RbSn2IF4 [C2/m] / DFT-HSE06 / magnetic moment per atom 0.00 μB/atom
Sr2HfZrO6 [Fm-3m] / DFT-r2SCAN / magnetic moment per atom 0.00 μB/atom
Sr2ScOsO6 [P21/m] / DFT-r2SCAN / density 6.58 g/cm³ / E_coh 6.03 eV/atom
La2MgMnO6 [P21/c] / DFT-PBE / density 6.28 g/cm³ / ΔE vs. competing phases -64 meV/atom / E_coh 6.12 eV/atom
La2Os7 [R-3m], nonmagnetic calculation / DFT-r2SCAN / V/N 18.2 A^3/atom
Cd2FeOCl5 [P2/m] / r2SCAN+U / maximum local magnetic moment 3.57 μ_B / magnetization 0.00 T / E(lowest non-FM order) − E(FM) -327 meV per magnetic atom
MnO2 [Fd-3m] / DFT-PBE / maximum local magnetic moment 2.38 μ_B / magnetization 0.00 T / E(lowest non-FM order) − E(FM) -28.6 meV per magnetic atom [experimental value: MnO2 (rutile, P42/mnm): ordered moment 2.34 μB (for Mn, neutron scattering)]
YZr3C3N [P4/mmm] / DFT-r2SCAN / V/N 13.5 A^3/atom
B4 magnesium sulfide / DFT-r2SCAN / density 2.06 g/cm³ / E_coh 3.99 eV/atom [experimental value: MgS (Fm-3m): cohesive energy 185 kcal/mol (298 K); MgS (cubic, Fm-3m): density 2.68 g/cm³ (theoretical density)]
HfMn2Pt3Sb3 [Imm2] / DFT-r2SCAN / V/N 20.8 A^3/atom
PbMgSiTe4 [I-4] / DFT-HSE06 / computed band gap E_g 1.33 eV
RbLuHfO4 [Pbcm] / HSEsol / computed smallest direct band-gap energy E_g,dir 5.51 eV / computed fundamental gap including spin–orbit effects 5.35 eV / density 6.71 g/cm³ / ΔE vs. competing phases 34 meV/atom
MgCdMnTe3 [P3m1] / DFT-r2SCAN / E_f -0.73 eV/atom
SrCrP [P4/nmm] / DFT-r2SCAN / V/N 21.7 A^3/atom
cubic barium fluoride / DFT-HSE06 / V/N 19.9 A^3/atom [experimental value: volume 19.86 Å³/atom (diffraction)]
LuOI (lutetium oxyiodide) [P4/nmm] / optB86b-vdW / density 7.76 g/cm³ / ΔE vs. competing phases -87 meV/atom
Cr2O3(AsO4) [P21] / r2SCAN+U / V/N 14.6 A^3/atom
CdCr2Te4 [R-3m] / r2SCAN+rVV10 (remark: the magnetic order is undecided) / magnetic moment per atom 0.00 μB/atom
EuNbO4 (europium orthoniobate) [R-3m] / DFT-r2SCAN / E_f -3.01 eV/atom
LaPd3Ge2 [P6/mmm] / DFT-r2SCAN / V/N 18.7 A^3/atom
NiRh2O4 (nickel rhodite) [Imma] / r2SCANh / r2SCANh band gap 2.03 eV / r²SCANh direct–fundamental gap difference 0.00 eV
Tl2Cu3FeSe4 [P42/mcm] / r2SCAN+rVV10 / magnetic moment per atom 0.00 μB/atom
LuAu3Cl6 [R-3] / DFT-r2SCAN / density 6.17 g/cm³ / E_coh 3.42 eV/atom
CaW2O7 [Cmc21] / DFT-r2SCAN / E_f -2.50 eV/atom
K2MgC4 [Pn-3m] / DFT-r2SCAN / V/N 20.7 A^3/atom
otavite (CdCO3) [R-3c] / an optimally tuned hybrid with spin-orbit coupling / computed band gap E_g 6.23 eV
RbAuTe2 [P4/mbm] / r2SCAN+rVV10 / density 6.42 g/cm³ / ΔE vs. competing phases -23 meV/atom / E_coh 3.01 eV/atom
AgCr2Se3Cl [Ima2] / DFT-r2SCAN / density 5.24 g/cm³ / ΔE vs. competing phases 25 meV/atom / E_coh 3.48 eV/atom
LiF [Fm-3m] / an optimally tuned hybrid (PBE-based) / computed difference between the minimum direct gap and the fundamental gap with the optimally tuned hybrid functional 0.00 eV / tuned amount of Fock exchange in the short range 47.3 % / quadratic spread of the Wannier function used to tune the functional 0.57 Å²
NaGdF4 (sodium gadolinium fluoride) [P3] / DFT-r2SCAN (remark: the magnetic order is undecided) / maximum local magnetic moment 6.89 μ_B / magnetization 1.09 T / E(lowest non-FM order) − E(FM) 0.0 meV per magnetic atom
NaLuW2O8 [I-4] / DFT-HSE06 / computed band gap E_g 5.25 eV
B2 PdCu / DFT-PBE / magnetic moment per atom 0.00 μB/atom